Compound; Space group; System; Functional; Remark; Result; measured
sodium magnesium arsenide NaMgAs; No. 187; -; MN12-SX; -; calculated smallest direct gap 1.478 eV; -
SnGeO₃; No. 148; -; M05-2X; -; calculated smallest direct gap 6.300 eV; -
Pb₄S₃Te; No. 12; -; GW (G0W0 from r2SCAN); -; calculated smallest direct gap 0.969 eV; -
scandium gallium zinc oxide ScGaZnO₄; No. 160; lattice parameters set to InGaZnO₄ values; hybrid DFT (HSE06); -; calculated smallest direct gap 4.045 eV; -
tantalum iridium silicide TaIrSi; No. 216; -0.75% biaxial strain parallel to (001); DD-r2SCANH; -; calculated smallest direct gap 1.965 eV; -
CsLiCdTe2; I-4m2; -; DFT-LDA; -; calculated smallest direct gap 1.340 eV; -
InAl₃P₃As; No. 156; -; r2SCAN+D3(BJ); -; calculated smallest direct gap 2.084 eV; -
PbSnSSe; No. 160; -; CAM-B3LYP; doubtful: it relaxed to a cell whose proportions differ from the given one's by over 8%; calculated smallest direct gap 3.368 eV; -
HfSSe; No. 62; -; hybrid DFT (HSE06); -; calculated smallest direct gap 1.642 eV; -
zinc selenide ZnSe; No. 156; (0001) in-plane biaxial strain of +3%, no out-of-plane cell relaxation; r2SCANh; -; calculated smallest direct gap 2.165 eV; unstrained ZnSe (F-43m): band gap = 2.6 eV (300 K)
MgZnSe2; P-4m2; -; hybrid DFT (HSE06); -; calculated smallest direct gap 2.881 eV; -
B₄P₂AsSb; No. 115; -; WC; -; calculated smallest direct gap 0.744 eV; -
chalcopyrite CuAlSe₂; -; under uniaxial strain of +2.25% in the [110] direction, other dimensions fixed; LC-ωPBE; -; "calculated smallest direct gap 7.065 eV; energy relative to the unstrained cell 4.175 meV/atom; uniaxial stress, positive in tension 2.761 GPa"; unstrained CuAlSe2 (chalcopyrite, I-42d): band gap = 2.7 eV (direct)
cadmium zinc selenide CdZn₃Se₄; No. 6; lattice parameters set to MgZn₃Se₄ values; WC; -; calculated smallest direct gap 0.893 eV; CdZn3Se4 (alloy, F-43m): band gap = 2.46 eV (film, 15 K, photoluminescence)
CdI2-type HfS₂; -; -; GW (G0W0 from HSE06); -; calculated smallest direct gap 3.149 eV; -
BNbO₄; No. 216; -1% biaxial strain parallel to (001); HSEsol; -; calculated smallest direct gap 6.274 eV; -
BaO3; Aea2; -; DFT-LDA; -; calculated smallest direct gap 2.478 eV; -
Ge₃Si₁₁; No. 160; +0.8% [11̄00] uniaxial strain; hybrid DFT (HSE06); -; "calculated smallest direct gap 1.851 eV; energy relative to the unstrained cell 0.689 meV/atom; uniaxial stress, positive in tension 1.337 GPa"; -
strontium yttrium oxide SrY₂O₄; No. 227; lattice parameters set to SrIn₂O₄ values; BLYP; -; calculated smallest direct gap 4.409 eV; unstrained SrY2O4 (Pnma): band gap = 6.1 eV (vacuum-ultraviolet reflectance)
ilmenite-type MgGeO₃; -; -2% [0001] uniaxial strain; hybrid DFT (HSE06); -; calculated smallest direct gap 6.002 eV; unstrained MgGeO3 (Pbca): optical gap = 5.68 eV (polycrystal, 295 K, diffuse reflectance)
silver indium gallium oxide Ag₄In₃GaO₈; No. 164; -; PBE0-1/3; -; calculated smallest direct gap 4.063 eV; -
CaPb2Br5Cl; Cm; -; DD-r2SCANH; -; calculated smallest direct gap 5.327 eV; -
Ga3AlN2P2; Cm; -; B1WC; -; calculated smallest direct gap 1.051 eV; -
CN; No. 58; +0.8% biaxial strain parallel to (010); RS-DDH; -; calculated smallest direct gap 6.109 eV; -
tialite (Al₂TiO₅); -; -; DD-r2SCANH; -; calculated smallest direct gap 6.181 eV; -
LiRhSe2; R-3m; -; DFT (r2SCAN); -; calculated smallest direct gap 1.057 eV; -
Ti2Rh2AsP; P-4m2; on the lattice of Zr2Rh2AsP; hybrid DFT (HSE06); -; calculated smallest direct gap 1.570 eV; -
Hg₂Zn₃S₂Te₃; No. 44; +1% [100] uniaxial strain; hybrid DFT (HSE06); -; "calculated smallest direct gap 0.757 eV; energy relative to the unstrained cell 0.516 meV/atom; uniaxial stress, positive in tension 0.598 GPa"; -
K2SF4Cl2; I4/m; -; evGW0@r2SCAN; -; calculated smallest direct gap 4.868 eV; -
CaHN; Pnma; on the lattice of SrHN; evGW0@r2SCAN; -; calculated smallest direct gap 3.521 eV; -
Ruddlesden-Popper Ba₂PbO₄; No. 139; -; RS-DDH; -; calculated smallest direct gap 3.551 eV; -
barium strontium carbide Ba₃SrC₈; No. 5; -; OFR2; -; calculated smallest direct gap 2.359 eV; -